DFT results

- HfSi₂O₆ (space group C222), at 3 GPa: GGA-PBEsol volume 16.5 Å³/atom
- monoclinic lanthanum tantalate, +1.5% uniaxial strain along [100]: PET-OMat-S (machine-learned potential) strain energy Es 1.252 meV atom⁻¹, longitudinal stress in uniaxial tension (+) or compression (−) 1.770 GPa
- lead selenide, two-dimensional (2D) nanosheet, +1.2% biaxial strain in its plane: GGA-PBE average nearest-neighbor distance 2.808 Å, vertical distance between the top and bottom atoms 2.867 Å, shortest center-to-vertex distance in the Se coordination polyhedron 2.808 Å, longest Se bond length in the first coordination shell 3.151 Å
- Hf2NbTa2C5 (space group Imm2), +2.25% shear strain between [100] and [001]: GGA-PBE average nearest-neighbor distance 2.231 Å, shortest center-to-vertex distance in the C coordination polyhedron 2.210 Å, longest C bond length in the first coordination shell 2.357 Å
- NaLiBi2O6 (space group R3), on the lattice of NaLiNb2O6: HSE06@PBE theoretical minimum direct energy gap 2.984 eV
- Cd₂Zn₃S₃Se₂ (space group R3m): PBE+D3 (remark: doubtful: it includes the strain energy of another functional's geometry) E_f -0.72 eV/atom
- ordered InP₀.₄As₀.₆ (space group Cm): PET-OMat-S (machine-learned potential) (remark: without LO-TO splitting) highest-frequency Γ mode without LO–TO splitting 301 1/cm
- palladium indium arsenide Pd₅InAs (space group P4/mmm), +2% biaxial strain in the (001) plane: GGA-PBE density of electronic states g(E) within roughly 0.2 eV on either side of the Fermi level 0.211 states/eV per atom, strain energy Es 8.421 meV atom⁻¹, mean in-plane stress (negative in compression) 3.874 GPa
- W₂Ta₂GeSi₇ (space group Pm): GGA-PBEsol density of electronic states g(E) within roughly 0.4 eV on either side of the Fermi level 0.245 states/eV per atom
- Mg5ZnO6 (space group P-6m2): r²SCAN volume 11.0 Å³/atom
- Mn₂NCl (space group P3m1): GGA-PBE density of electronic states g(E) within roughly 0.2 eV on either side of the Fermi level 0.592 states/eV per atom, average vF 1.946 10⁵ m/s, spin polarisation near the Fermi level 26.73 %, largest single-site spin moment (m_max) 3.265 μB
- iron manganese titanium oxide FeMn₂Ti₂O₈ (space group Cmce): PBE+U net spin moment 0.31 Bohr magnetons per atom
- Sr₂Sc₂CAs₂ (space group P6̄m2): GGA-PBEsol cell length a 4.011 Å, unit-cell parameter c 12.47 Å, ρ_calc 4.080 g/cm3, average nearest-neighbor distance 2.642 Å
- yttrium lanthanum nitride YLaN₂ (space group P4/mmm): GGA-PBE (remark: doubtful) density of electronic states g(E) within roughly 0.2 eV on either side of the Fermi level 0.101 states/eV per atom
- strontium magnesium silicide SrMgSi (space group P4/nmm): PET-OMAD-S (machine-learned potential) (remark: without LO-TO splitting) highest-frequency Γ mode without LO–TO splitting 293 1/cm
- lead aluminum sulfide PbAl₂S₄ (space group Cccm): r²SCAN average electron effective mass 0.57 mₑ
- K₂CaC₂O₆ (space group R3̄m), -3% biaxial strain in the (0001) plane: MACE-MPA-0 (machine-learned potential) volume 14.3 Å³/atom [lab value: unstrained K2CaC2O6 (R-3m): volume = 13.80 Å³/atom (diffraction)]
- MnFe₃ intermetallic (space group C2/m), -0.75% uniaxial strain along [100]: TPSS density of electronic states g(E) within roughly 0.2 eV on either side of the Fermi level 1.619 states/eV per atom, average vF 2.923 10⁵ m/s
- beryllium oxide (space group P4₂/mnm): GGA-PBE E_f -2.73 eV/atom [lab value: BeO (α, P63mc): formation enthalpy = -145.4 kcal/mol (298 K)]
- WMoS₂Se₂, two-dimensional (2D) nanosheet, +3.2% uniaxial strain along a shortest lattice vector: GGA-PBE ionization potential (IP) 5.52 eV
- YbNbO4 (space group Cmmm): MACE-MPA-0 (machine-learned potential) E_f -2.64 eV/atom
- BiTeI, sheet, +1% biaxial strain in its plane: BLYP (remark: doubtful) electron affinity (EA) 4.50 eV
- iron niobium oxide Fe₂Nb₂O₇ (space group Ima2): r²SCAN largest single-site spin moment (m_max) 3.610 μB
- Ga2AlAs3 (space group I-4m2), +3% biaxial strain in the (001) plane, other dimensions held: GGA-PBE strain energy Es 17.44 meV atom⁻¹, mean in-plane stress (negative in compression) 3.787 GPa
- Li₈GeO₆ (space group P6₃cm), -1% uniaxial strain along [1-100]: GGA-PBEsol theoretical minimum direct energy gap 3.625 eV
- rhodochrosite (MnCO3) (space group R-3c), spins ferromagnetic: GGA-PBE cell length a 4.818 Å, unit-cell parameter c 15.87 Å, ρ_calc 3.589 g/cm3, average nearest-neighbor distance 1.482 Å [lab value: MnCO3 (R-3c): a = 4.772, c = 15.637 Å (diffraction); MnCO3 (hexagonal, R-3c): density = 3.7 g/cm³ (298 K)]
- PbSrTi2O6 (space group Fm-3m): GGA-PBEsol min. optical phonon freq. at Γ (imag. as negative) -115.7 1/cm, average electronic part of the relative permittivity 7.492, isotropically averaged refractive index n(λ → ∞) 2.737, Δn (ne − no) 0.000 [lab value: Pb0.5Sr0.5TiO3 (alloy): refractive index = 2.27 (film, at 532 nm)]
- SbFe₃O₆ (space group R3): revPBE density of electronic states g(E) within roughly 0.2 eV on either side of the Fermi level 0.743 states/eV per atom, spin polarisation near the Fermi level -19.88 %, largest single-site spin moment (m_max) 3.506 μB
- WNb₂ intermetallic (space group P3̄m1): DFT-LDA density of electronic states g(E) within roughly 0.2 eV on either side of the Fermi level 0.829 states/eV per atom, average vF 5.394 10⁵ m/s
- ordered W₀.₂₅Mo₀.₇₅Te₂ (space group Pm): rev-vdW-DF2 theoretical band gap 0.00 eV
- tin tungsten telluride SnWTe₈ (space group P422): PET-OMat-S (machine-learned potential) bulk modulus K 17 GPa
- ordered Sc₀.₅Al₀.₅N (space group P3̄m1), -0.75% biaxial strain in the (0001) plane: GGA-PBEsol strain energy Es 2.072 meV atom⁻¹, mean in-plane stress (negative in compression) -4.364 GPa